DFT results

HSE predicts that V substituting for Cr in Cr4Ga in I4/m (5% V) (remark: doubtful: the average over energy may be far from the value at the Fermi level itself, and can even change the other way) has a density of states within about 0.4 eV of the Fermi level of 0.430 states/eV per atom.

rVV10 gives Hf3ZrZn2In5 in Pm a density of states within about 0.4 eV of the Fermi level of 0.452 states/eV per atom.

DSH gives Pt-site Mo (site 3 of 3) in PtS in P42/m (1 out of 16) (remark: doubtful) a calculated widest gap near the Fermi level of 0.530 eV. Measurements on undoped PtS (P42/mmc) find an optical gap of 0.8 eV (300 K, direct).

HSE gives FeGe2 in P42/mnm (remark: doubtful) a calculated widest gap near the Fermi level of 0.558 eV and a calculated gap between filled and empty levels of 0.558 eV. Experiment gives FeGe2 (I4/mcm) a band gap of 0 eV (metallic, no gap).

r²SCAN gives Ir-site Pt in YIrAsO in P4/nmm (1 out of 8) a density of states within about 0.4 eV of the Fermi level of 0.325 states/eV per atom.

PET-OMAD-S (machine-learned potential) gives Se-site As (next to 2 Ge and 1 Sn) in a sheet of SnGeSe2 (1 out of 16) a substitution energy of 0.89 eV.

HSE gives the (010) surface of In5AlAs3Sb3 in Amm2 (8.6 Å film) a density of states within about 0.2 eV of the Fermi level of 0.338 states/eV per atom.

r²SCAN gives CaLa5Au6 in C2/m a density of states within about 0.4 eV of the Fermi level of 0.766 states/eV per atom.

HSE predicts that O-site P (next to 3 Ca and 3 Mg) in Ca2MgO3 in P-3m1 (1 out of 12) has a lattice constant a of 3.379 Å, a lattice constant c of 8.058 Å, a mean distance from the doped site to its 6 nearest neighbours of 2.536 Å and a change in volume per atom of 8.382 %.

BLYP gives BaAgF6 in R-3m a bulk modulus of 47 GPa.

r²SCAN predicts that KMgSbCl6 in P312 has a formation energy of -1.68 eV/atom.

r²SCAN predicts that Ru-site Sb in Ti4RuAlN2 in P-6m2 (1 out of 4) has a density of states within about 0.4 eV of the Fermi level of 0.491 states/eV per atom.

r²SCAN gives HfTi2VO8 in Cm a largest spin moment on one atom of 0.799 μB.

HSE predicts that AgLaCdF6 in P-6 has a lattice constant a of 6.198 Å, a lattice constant c of 3.757 Å, a density of 6.286 g/cm³, a mean distance to the nearest neighbour of 2.379 Å and a mean distance from Ag to its 3 nearest neighbours of 2.350 Å.

r²SCAN+SOC predicts that Mg8AuAl2 in Immm has a density of states within about 0.4 eV of the Fermi level of 0.318 states/eV per atom.

PBEsol+SOC gives Nb2MnRu3 in P4/mmm a density of states within about 0.4 eV of the Fermi level of 0.780 states/eV per atom, a largest spin moment on one atom of 3.517 μB and a largest orbital moment on one atom, in size of 0.020 μB.

r²SCAN+rVV10 gives Cu-site Bi in a sheet of Cu2CrSe4 (1 out of 8) a work function of 5.26 eV.

PBEsol+DMFT gives IrRh(110) surface in Pmmn (slab thickness = 4.4 Å) a largest lasting moment of a d shell in the paramagnet of 0.161 μB, a largest instantaneous moment of a d shell of 1.310 μB and a mass enhancement of the quasiparticles of 1.152.

BLYP gives Se-site P in Y4CSeS2 in P2/m (doped with 25% phosphorus) a density of states within about 0.4 eV of the Fermi level of 0.288 states/eV per atom.

r²SCAN predicts that Bi5Sb3O14 in P-1 has a density of 8.002 g/cm³, a mean distance to the nearest neighbour of 2.050 Å, a lattice constant a of 6.668 Å, a lattice constant b of 7.189 Å, a lattice constant c of 7.661 Å and a mean distance from Bi to its 3 nearest neighbours of 2.205 Å.

BLYP gives LaNiAs2(100) surface in P4/nmm (slab thickness = 4.0 Å) (remark: doubtful: it includes the strain energy of another functional's geometry) a surface energy of 0.55 J/m2.

EAM (force field) gives Ni5Cu4 in I4/mmm a bulk modulus of 148 GPa.

r²SCAN+SOC gives the (11-20) surface of HfTiN in P3m1 (6.2 Å film) a density of states within about 0.2 eV of the Fermi level of 0.708 states/eV per atom.

HSE gives MgZn2Se3 in I-4m2 a calculated band gap of 2.68 eV.

HSE predicts that Te-site Sb in Cs2TeOF4 in Cmcm (1 out of 4) has a calculated widest gap near the Fermi level of 3.052 eV, a calculated gap between filled and empty levels of 2.142 eV, a net spin moment of the cell of 1 μB and a largest spin moment on one atom of 0.129 μB.

r²SCAN+rVV10 gives Al-site Co in delafossite CuAlO2 in R-3m (1 out of 16) a calculated widest gap near the Fermi level of 1.637 eV and a calculated gap between filled and empty levels of 1.637 eV.

HSE06+D3(BJ) gives Se-site As (site 5 of 5) in Hf4ZrS5Se5 in Cm (1 out of 10) a substitution energy of 2.62 eV.

HSEsol predicts that elpasolite Rb2NaNiF6(110) surface (slab thickness = 5.9 Å) has a largest spin moment on one atom of 0.876 μB.

HSE gives MgZn2Se2Te(010) surface in Cm (slab thickness = 8.3 Å) an ionization potential of 6.32 eV.

SevenNet-l3i5 (machine-learned potential) predicts that TiCoSi4 in R-3m (remark: without LO-TO splitting) has a highest zone-center phonon of 441 cm-1.

r²SCAN gives Pb substituting for Si in La2PdSi3 in P6/mmm (1 in 12) a density of states within about 0.4 eV of the Fermi level of 0.410 states/eV per atom.

HSE predicts that the (001) surface of alpha-Cu3V2O8 in P-1 (6.1 Å film) has an electron affinity of 5.14 eV.